First-principles data

Nb6IrSi (Pmna) by r²SCAN => E_f -0.45 eV/atom
RbInI2 (#62) by HSE06+D3 => E_f -1.05 eV/atom
Lu5CN4 (#129) by r²SCAN => E_f -1.69 eV/atom
BiTeCl (#186) by r²SCAN+rVV10 => E_f -0.72 eV/atom; vs measured: formation enthalpy -165 kJ/mol (give or take 0.023, at 298 K, from vapour pressures)